DFT results

ordered In₀.₅Ga₁.₅O₃ in Cm, no. 8, under biaxial strain of +4.5% in the (010) plane by DFT-PBE → effective mass of electrons 0.18 m0
Zr₃MoC₄ in C2/m, no. 12, +1.5% uniaxial strain parallel to [001] by DFT-PBEsol → distance from C to its farthest first-shell neighbor 2.364 Å, avg. transverse strain εT -0.337 %
nickel thioindate (NiIn₂S₄) in Fd-3m, no. 227, under uniaxial strain of -2.25% in the [111] direction, other dimensions fixed by DFT-PBEsol → mean nearest-neighbour (NN) spacing 2.302 Å, shortest S–X distance (X in the first shell) 2.178 Å, distance from S to its farthest first-shell neighbor 2.189 Å
TaZrV₂Si₄ in Pmm2, no. 25 by DFT (LDA) → density of electronic states g(E) within roughly 0.2 eV on either side of the Fermi level 0.700 states/eV per atom
CuFe in R-3m, no. 166 by revPBE → net spin moment 1.16 μB per atom [experiment: CuFe (alloy, Fm-3m): saturation moment per atom = 1.162 μB (0 K, saturation magnetization)]
PdNi3GeSi3 in Pm by DFT-r2SCAN → density of electronic states g(E) within roughly 0.2 eV on either side of the Fermi level 0.304 states/eV per atom
ordered Ga₀.₅Al₀.₅P in R3m, no. 160, +3% (11-20) biaxial strain, out-of-plane dimension fixed by MACE-MPA-0 (machine-learned potential) → energy difference ΔE with respect to the unstrained lattice 23.07 meV atom⁻¹, direction-averaged in-plane stress σip (positive for tension) 5.596 GPa
ordered In₀.₅Ga₀.₅P₀.₅As₀.₅ in R3m, no. 160 by DFT-PBE → E_f -0.25 eV/atom
AlBNP in P-6m2, no. 187, under biaxial strain of -2.4% in the (0001) plane by PBE+D3(BJ) (remark: doubtful) → ε(0) 16.2
Pb₃HfZrTiO₉ in P3m1, no. 156, under biaxial strain of -1% in the (0001) plane by DFT-r2SCAN → hole effective mass mh* harmonically averaged over directions 0.702 m0, energy difference ΔE with respect to the unstrained lattice 2.873 meV atom⁻¹, direction-averaged in-plane stress σip (positive for tension) -3.104 GPa
rock-salt BaTe in Fm-3m by DFT (LDA) (remark: without LO-TO splitting) → ω_max(Γ) 100 cm^-1
wurtzite LiBr in P63mc by PET-OMAD-S (machine-learned potential) → elastic stiffness coefficient c44 5.57 GPa, Poisson's ratio (Voigt–Reuss–Hill average) 0.378, longitudinal wave velocity of the polycrystalline aggregate 3.056 km s⁻¹, speed of sound (shear waves, polycrystal) 1.352 km s⁻¹, θD from elastic constants 156.4 K [experiment: LiBr (Fm-3m): Debye temperature = 244 K (300 K, from elastic constants, elastic origin inferred); LiBr (NaCl structure, Fm-3m): Poisson's ratio = 0.255 (polycrystal, 298 K, Voigt-Reuss-Hill average of single-crystal constants, from single-crystal elastic constants); LiBr (rock salt, Fm-3m): longitudinal speed of sound = 3.613 km/s (300 K, Hill average of single-crystal elastic constants, ultrasonic pulse), transverse speed of sound = 2.059 km/s (300 K, Hill average of single-crystal elastic constants, ultrasonic pulse)]
BaSnCO in P3m1, no. 156 by DFT-PBEsol (remark: doubtful) → E_f -0.61 eV/atom
CsCr₃F₁₀ in Fm-3m, no. 225 by DFT-r2SCAN → maximum local spin moment 3.060 Bohr magnetons
SnTiN₂ in R-3m, no. 166, at 15 GPa by DFT-r2SCAN (remark: doubtful) → density of electronic states g(E) within roughly 0.2 eV on either side of the Fermi level 0.158 states/eV per atom
Fe₄CoPd in Pm, no. 6 by EAM (force field) (remark: doubtful: it relaxed to a cell whose proportions differ from the given one's by over 8%; without LO-TO splitting) → ω_max(Γ) 309 cm^-1
Mg₇Ti in P-6m2, no. 187, under biaxial strain of +1.5% in the (0001) plane by DFT-PBE → density of electronic states g(E) within roughly 0.2 eV on either side of the Fermi level 0.644 states/eV per atom, spin polarization near the Fermi level 7.84 %, maximum local spin moment 1.017 Bohr magnetons, energy difference ΔE with respect to the unstrained lattice 2.736 meV atom⁻¹, direction-averaged in-plane stress σip (positive for tension) 1.375 GPa
ThRh₃ in Pm-3m, no. 221 by DFT (LDA) → density of electronic states g(E) within roughly 0.2 eV on either side of the Fermi level 0.826 states/eV per atom, average band velocity magnitude at EF 4.686 10⁵ m/s, VRH shear modulus G 91.79 GPa, polycrystalline Young's modulus (Hill) 240.2 GPa, elastic stiffness coefficient c11 314.6 GPa, elastic stiffness coefficient c12 156.2 GPa
Sc₂GaN₃ in P-3m1, no. 164 by DFT-PBEsol → computed minimum vertical band gap 1.953 eV
ordered PbS₀.₆Te₀.₄ in R-3m, no. 166, under biaxial strain of +0.8% in the (0001) plane by DFT-PBEsol (remark: doubtful) → effective mass of electrons 0.11 m0
ordered Mg₀.₅Zn₀.₅SiO₃ in R3, no. 146 by GW (G0W0 from PBE) → computed VBM–CBM gap 7.45 eV
C15 TaCo₂ by DFT (LDA) → density of electronic states g(E) within roughly 0.2 eV on either side of the Fermi level 1.542 states/eV per atom, spin polarization near the Fermi level -11.79 %, maximum local spin moment 0.234 Bohr magnetons
α-elemental iron, -1.2% uniaxial strain parallel to [001] by DFT-PBE → density of electronic states g(E) within roughly 0.2 eV on either side of the Fermi level 0.925 states/eV per atom, average band velocity magnitude at EF 4.221 10⁵ m/s, spin polarization near the Fermi level 45.23 %, maximum local spin moment 2.124 Bohr magnetons [experiment: unstrained Fe (Im-3m): ordered moment = 2.2 μB (for Fe, neutron scattering)]
YAlGe in I4₁md, no. 109 by DFT-PBE → volume per atom 21.1 Å³/atom [experiment: YAlGe (Cmcm): volume = 20.31 Å³/atom (diffraction)]